{"formula": "AcZn2VN4", "sg": "I-42m", "case": "+2% uniaxial strain along [001]", "xc": "r2SCAN+rVV10+SOC", "calculated lowest direct bandgap [eV]": 1.837}
{"formula": "rhombohedral Zn7Se5Te2", "sg": "R3m, No. 160", "xc": "PBEsol", "remark": "without LO-TO splitting", "ω_max(Γ) [cm-1]": 239}
{"formula": "tetragonal ordered Mg0.5Cd0.25Zn0.25O", "sg": "I-42m, No. 121", "case": "biaxially strained by +2.4% in the (001) plane, cell otherwise fixed", "xc": "r²SCAN", "lowest optical phonon frequency at Γ (imaginary shown as negative) [cm-1]": 126.5, "direction-averaged optical dielectric constant": 3.744, "polarization-averaged long-wavelength refractive index": 1.935}
{"formula": "Y4LiZn", "sg": "P4/mmm", "xc": "r²SCAN", "remark": "without LO-TO splitting", "ω_max(Γ) [cm-1]": 336}
{"formula": "Sc3AlN4", "sg": "Amm2", "xc": "HISS", "volume per atom [Å³/atom]": 13.7}
{"formula": "FeB", "sg": "Cmcm", "xc": "PBEsol", "DOS near E_F (about ±0.2 eV) [states/eV per atom]": 0.802, "average band velocity magnitude at E_F [10⁵ m/s]": 2.503, "spin polarization near E_F [%]": -55.23, "largest local magnetic moment (spin contribution) [μ_B]": 1.179, "experiment": "FeB (Pnma): ordered moment = 1.1 μB (for Fe, 4 K, magnetisation)"}
{"formula": "monoclinic AuBS2", "sg": "P2_1, No. 4", "xc": "PBEsol", "incompressibility [GPa]": 66}
{"formula": "hexagonal cesium iridium sulfide CsIrS2", "sg": "P6_3/mmc, No. 194", "xc": "LDA", "ΔE_f [eV per atom]": -0.87}